With GLLB-SC, we obtain for InAlN2 (P3m1) (+1.5% uniaxial strain along [1-100]) a hole mass (harmonic mean over directions) of 0.507 m_e. Calculations on AlBiFe2O6 (R3) with hybrid DFT (HSE06) yield a calculated band gap of 2.7 eV. With PET-OMAD-S+D3(BJ) (machine-learned potential), we obtain for zinc-blende ZnS (F-43m, No. 216) ((111) plane strained biaxially by +2%) an energy relative to the unstrained cell of 7.378 meV/atom and a mean in-plane stress, positive in tension of 3.090 GPa. Calculations on monoclinic In4AuSb5 (Cm, No. 8) (constrained to the In4GaSb5 lattice) with DFT (LDA) yield a calculated band gap of 0.0 eV. Calculations on tetragonal FePt2Ni3 (P4/mmm, No. 123) ((001) plane strained biaxially by +1%) with PET-OMat-S (machine-learned potential) yield a volume of 13 Å³ per atom. With DFT (r2SCAN), we obtain for monoclinic Cd2P2O7 (C2/m, No. 12) a formation energy of -2.1 eV per atom. With r2SCAN+D3(BJ), we obtain for rhombohedral ordered InTe0.125S0.125Se0.75 (R3m, No. 160) ((0001) plane strained biaxially by -2%) a hole mass (harmonic mean over directions) of 0.265 m_e. With revPBE, we obtain for a two-dimensional crystal of Sb2SeTe2 (in-plane εxx = εyy = +2%) (remark: doubtful) an electron affinity of 4.4 eV. With rVV10, we obtain for SnZnO2 (P4mm) (remark: doubtful) a hole mass (harmonic mean over directions) of 1.253 m_e. Calculations on trigonal Sc2GeSb2S7 (P-3m1, No. 164) with DFT (LDA) yield a calculated smallest direct gap of 0.547 eV. With DFT (r2SCAN), we obtain for rhombohedral ordered In0.5Ga0.5AlO3 (R3, No. 146) (under uniaxial strain of -2% in the [0001] direction) a mean transverse strain of 0.428 %. With PET-OMat-S (machine-learned potential), we obtain for ZrSnS2Se2 (C2) (+3% uniaxial strain along [010]) an energy relative to the unstrained cell of 0.985 meV/atom and a uniaxial stress, positive in tension of 0.334 GPa. Calculations on monoclinic ordered In0.375Ga0.625Sb (Pm, No. 6) with DFT-PBE yield a formation energy of -0.1 eV per atom. With hybrid DFT (HSE06), we obtain for scheelite SrWO4 (I41/a) (at 2 GPa) a calculated band gap of 5.9 eV. Calculations on orthorhombic LiAlHf2O6 (Pmm2, No. 25) with DFT-PBE yield an electron effective mass of 0.50 electron masses. Calculations on tetragonal TaO2 (P42/mnm, No. 136) (constrained to the HfO2 lattice) with DFT (r2SCAN) yield a mean distance to the nearest neighbour of 2.046 Å and a mean distance from the Ta site to its 6 nearest neighbours of 2.094 Å. With DFT (LDA), we obtain for ZrTiSe4 (P-3m1) a calculated band gap of 0.0 eV. With DFT-PBE, we obtain for cubic WCo2Al (Fm-3m, No. 225) a formation energy of -0.2 eV per atom. With SevenNet-0 (machine-learned potential), we obtain for trigonal LaYO3 (P3m1, No. 156) a volume of 15 Å³ per atom. Calculations on a two-dimensional crystal of Sb2Te3 with rSCAN yield an ionization energy of 5.2 eV. Calculations on Cs2AgBiBr6 (Fm-3m) with DFT-PBEsol yield a static dielectric constant of 15. Calculations on beta-Ag2HgI4 with DFT-PBEsol yield a lowest optical phonon at the zone centre (negative if imaginary) of 28.13 cm⁻¹. Calculations on hexagonal BAs (P63/mmc, No. 194) ((0001) plane strained biaxially by -1%) with GFN1-xTB (tight binding) yield a lowest optical phonon at the zone centre (negative if imaginary) of -226.4 cm⁻¹. With PET-OMat-S+D3(BJ) (machine-learned potential), we obtain for monoclinic MgGeO3 (Cm, No. 8) a volume of 11 Å³ per atom. Experiment gives MgGeO3 (C2/c) a volume of 10.88 Å³/atom (293 K, diffraction). With GLLB-SC, we obtain for PbSiC2 (P3m1) (on the lattice of SnSiC2) a calculated band gap of 0.9 eV. With DFT (r2SCAN), we obtain for rhombohedral La2MnAlO6 (R-3, No. 148) a magnetic moment of 0.4 μB per atom. Calculations on rhombohedral Hf4TiCN4 (R3m, No. 160) (uniaxial ε_[11-20] = +1.5%, ε⊥ = 0) with DFT-PBE yield a density of states within about 0.2 eV of the Fermi level of 0.307 states/eV per atom, an energy relative to the unstrained cell of 3.461 meV/atom and a uniaxial stress, positive in tension of 6.578 GPa. Calculations on cuprite Cu2O (shear strain of +1.5% between the [001] and [110] directions) with hybrid DFT (HSE06) yield a calculated smallest direct gap of 1.943 eV. Experimentally, unstrained Cu2O (cuprite, simple cubic, Pn-3m) has a band gap of 2.12 eV (300 K, time-resolved two-photon photoemission). With HSE06@PBE, we obtain for a two-dimensional crystal of GaTe (in-plane εxx = εyy = +6%) an ionization energy of 5.5 eV. With DFT (r2SCAN), we obtain for orthorhombic Ba2V2O7 (Cmcm, No. 63) a largest spin moment on one atom of 0.000 μB. With DFT-PBE, we obtain for hexagonal ZrNiAl (P-62m, No. 189) (constrained to the YNiAl lattice) a mean distance to the nearest neighbour of 2.707 Å and a mean distance from the Zr site to its 11 nearest neighbours of 3.021 Å. Calculations on rock-salt ScAs (Fm-3m) with WC yield a density of states within about 0.2 eV of the Fermi level of 0.138 states/eV per atom, a Drude plasma energy (mean over directions) of 2.918 eV and a resistivity times mean free path, ρλ (mean over directions) of 41.13 10⁻¹⁶ Ω m².